A (110) slab of IrCo2Al (thickness: approx. 7 Å) was studied in HSE06, where its calculated band gap equals 0.00 eV.

A (10-10) film of Mg2Ir3Sb (about 8 Å thick (on the ordered crystal's own axes), with Zn for the outermost Mg) was studied in LDA, where its workfunction equals 5.18 eV.

monoclinic zinc(II) sulfide (space group Cm) was studied in Stillinger-Weber (force field), where its volume equals 19.7 A^3/atom. As measured, ZnS (16-layer polytype, P63mc) has a volume of 19.78 Å³/atom (diffraction).

AgCoF4 (space group Cmmm) was studied in PBEsol+U (remark: not the ground state), where its maximum site-projected spin moment equals 3.145 μ_B.

Arsenic incorporated on the silicon sublattice in hexagonal Ti6GaSi (space group P-6m2) (1-in-6 replacement) was studied in r2SCAN, where its unit cell dimension a equals 5.657 Å, its unit-cell edge length c equals 4.567 Å, its doped-site bond distance d_avg, averaged over the 12 nearest neighbours equals 2.825 Å and its relative variation of the volume per atom equals 0.156 %.

Within LDA, Ti10B5CSi4 (space group Pm) (remark: doubtful: it includes the strain energy of another functional's geometry) is found to have an E_form of -0.57 eV/atom.

An ultrathin sheet of monoclinic WVS4 (space group Cm) (1L) was studied in r2SCAN+D3(BJ), where its workfunction equals 5.97 eV.

The (100) surface of CsCaMnCl6 (space group C2) (6.9 Å film) was studied in HSE06, where its specific surface energy equals 0.12 J/m^2.

Within HSE06, antimony incorporated on the zinc sublattice (site 1 of 2) in rhombohedral CdZn2S3 (space group R3m) (1-in-8 replacement) is found to have a calculated maximum gap around the Fermi energy of 0.529 eV, a calculated gap between the highest occupied and lowest unoccupied levels of 0.516 eV, a M_tot per cell of 1 μ_B and a maximum site-projected spin moment of 0.347 μ_B.

Within PBEsol, a monoclinic BaScCuSe3(010) slab (space group P2_1/m) (4.0-Å-thick slab) is found to have a calculated lowest direct band-gap energy E_dir of 2.057 eV.

Within PET-MAD-S 1.6 (machine-learned potential), Zr substituting for Y (18-fold site) in Y2Pd5Cu5 (space group Pmmm) (1 in 4) is found to have an energy of substitution of 1.20 eV.

A neutral oxygen vacancy (2-fold site) in orthorhombic zinc metavanadate (space group Amm2) (36 atoms per supercell) was studied in r2SCAN, where its M_tot per cell equals 2 μ_B and its maximum site-projected spin moment equals 0.742 μ_B.

Within PBEsol, the (100) surface of Na2CdSnS4 (space group I-4) (12.9 Å film) is found to have an EA of 4.07 eV.

Within LDA, Li substituting for Ag (site 2 of 2) in KAgCdSe2 (space group P-1) (1 in 6) is found to have a calculated maximum gap around the Fermi energy of 1.401 eV and a calculated gap between the highest occupied and lowest unoccupied levels of 1.401 eV.

Within HSE06, monoclinic HfTe2Cl2 (space group C2/m) is found to have an average DOS within approximately ±0.2 eV of the Fermi level of 0.164 states/eV per atom.

Within r2SCAN, orthorhombic TaV5CrGa (space group Pmm2) is found to have an average DOS within approximately ±0.4 eV of the Fermi level of 1.020 states/eV per atom, a polycrystalline shear modulus in the Voigt-Reuss-Hill approximation of 77.36 GPa, a Young's modulus (Voigt–Reuss–Hill average) of 205.2 GPa, a ΔE_mix vs. Pm-3 V6CrGa and Pm-3 Ta6CrGa of 38.96 meV per atom, a Poisson's ratio (Voigt–Reuss–Hill average) of 0.326 and a longitudinal sound speed in the polycrystalline material of 5.968 km/s.

Within PET-MAD-S 1.6 (machine-learned potential), Ca3Pd2Au (space group P4/mmm) is found to have a bulk modulus of 59 GPa.

Within B1WC, gallium incorporated on the indium sublattice in orthorhombic Bi3InSe6 (space group Cmc2_1) (1-in-4 replacement) is found to have a calculated maximum gap around the Fermi energy of 1.547 eV and a calculated gap between the highest occupied and lowest unoccupied levels of 1.547 eV. Measurements on Bi1.5In0.5Se3 (alloy, R-3m) find a band gap of 0.6 eV (film, optical).

FeCo4Al5 (space group P4/mmm) was studied in TM (remark: doubtful: it includes the strain energy of another functional's geometry), where its E_form equals -0.56 eV/atom.

Within PBEsol+DMFT, a neutral hafnium self-interstitial in tetragonal ordered Hf0.5Zr0.25Ti0.25O2 (space group P-42m) (24 atoms per supercell) is found to have a largest long-lived d-shell local moment in the paramagnetic state of 0.073 μ_B and a largest instantaneous d-shell magnetic moment of 1.270 μ_B.

Within MS1, a neutral O vacancy (site 2 of 4) in Lu2Si2O7 (space group P41212) (44-atom cell, from the pure elements) (remark: doubtful: the cell isn't fully relaxed) is found to have a defect formation energy of 6.21 eV.

Within HSE06+D3(BJ), neutral copper in an interstitial position in monoclinic ordered Hf0.5Zr0.5SnS4 (space group P2/m) (24 atoms per supercell) is found to have a calculated gap between the highest occupied and lowest unoccupied levels of 0.000 eV.

Within r2SCAN, a neutral niobium-on-tantalum antisite in trigonal HfTaNb (space group P3m1) (27-atom supercell, referenced to the pure elements) is found to have a defect formation energy of -0.08 eV.

Cd substituting for In (site 4 of 5) in In5AlAs3Sb3 (space group Pm) (1 in 10) was studied in HSE06, where its calculated maximum gap around the Fermi energy equals 0.271 eV and its calculated gap between the highest occupied and lowest unoccupied levels equals 0.000 eV.